## TiCuAl<sub>2</sub> [Imm2, #44]
DFT-PBE results
lattice constant a: 2.738 Å
lattice constant b: 8.868 Å
lattice constant c: 4.966 Å
density: 4.555 g/cm³
mean distance to the nearest neighbour: 2.657 Å
shortest distance from Cu to its first shell of neighbours: 2.631 Å

## VWC [Pmn2<sub>1</sub>, #31], +1.6% uniaxial deformation along [100], cell otherwise fixed
DFT (r2SCAN) results
density of states within about 0.2 eV of the Fermi level: 0.517 states/eV per atom

## baddeleyite (zirconia)
DFT-PBEsol results
formation energy: -3.53 eV/atom
measured: formation enthalpy = -1080 kJ/mol (monoclinic, 298 K)

## Hf<sub>4</sub>Mo<sub>2</sub>CN<sub>5</sub> [P-3m1, #164]
PET-OMAD-S (machine-learned potential) results
shear modulus (Hill average): 131.6 GPa
Young's modulus (Hill average): 339.8 GPa
elastic constant C11: 454.2 GPa
elastic constant C12: 176.4 GPa
elastic constant C13: 182.2 GPa
elastic constant C33: 454.7 GPa

## TaWMo<sub>2</sub>Se<sub>8</sub> [Cm, #8], [010] axis strained uniaxially by +2.25%
GFN1-xTB (tight binding) results
volume: 19.4 Å³/atom

## CZTS [I-4, #82], [001] axis strained uniaxially by +1%
DFT-PBE results
energy relative to the unstrained cell: 0.319 meV/atom
uniaxial stress, positive in tension: 0.501 GPa

## ordered ZrSe<sub>1.5</sub>S<sub>0.5</sub>, 2D sheet, in-plane strain: -3%, biaxial
DFT (LDA) results
energy relative to the unstrained cell: 20.55 meV/atom
mean in-plane stress, positive in tension: -2.700 N/m

## monoclinic Sn2TiGeS4Se4 [C2], using the Sn2SiGeS4Se4 cell parameters
DFT (r2SCAN) results
mean electron effective mass: 0.92 m_e

## C40 niobium disilicide
DFT (r2SCAN) results
density of states within about 0.2 eV of the Fermi level: 0.351 states/eV per atom
shear modulus (Hill average): 152.1 GPa
Young's modulus (Hill average): 357.7 GPa
elastic constant C11: 368.0 GPa
elastic constant C12: 68.68 GPa
elastic constant C13: 81.50 GPa
measured: shear modulus = 153.2 GPa (single crystal, resonant ultrasound spectroscopy), Young's modulus = 362.8 GPa (single crystal, resonant ultrasound spectroscopy), C11 = 380.2 GPa (single crystal, resonant ultrasound spectroscopy), C12 = 75.9 GPa (single crystal, resonant ultrasound spectroscopy), C13 = 88.3 GPa (single crystal, resonant ultrasound spectroscopy)

## tetragonal Sr2RuSnO6 [P4/mmm, no. 123], at a pressure of 5 GPa
DFT-PBEsol results
net magnetic moment: 0.00 μB/atom

## tungsten trioxide [Pm-3m, #221]
DFT (r2SCAN) results
remark: doubtful; without LO-TO splitting
highest zone-center phonon frequency: 582 cm-1

## Au<sub>2</sub>CuSn<sub>3</sub> [R-3c, #167]
WC results
remark: doubtful: the average over energy may be far from the value at the Fermi level itself, and can even change the other way
density of states within about 0.4 eV of the Fermi level: 0.352 states/eV per atom

## ordered InP<sub>0.5</sub>As<sub>0.5</sub> [R3m, #160]
DFT-PBEsol results
formation energy: -0.19 eV/atom

## PtPb<sub>2</sub> [P31m, #157]
SevenNet-0 (machine-learned potential) results
elastic constant C44: 5.00 GPa
highest zone-centre vibration of the computed cell: 117.7 cm⁻¹
Poisson's ratio (Hill average): 0.386
longitudinal speed of sound in a polycrystal: 1.855 km/s
transverse speed of sound in a polycrystal: 0.799 km/s
elastic Debye temperature: 89.23 K

## Ca2ScVO6 [I4/m], +2% biaxial strain in the (001) plane
DFT (LDA) results
volume: 11.2 Å³/atom

## CdHgMg<sub>2</sub>Se<sub>4</sub> [Pmm2, #25]
HSE06@PBE results
computed band gap: 1.76 eV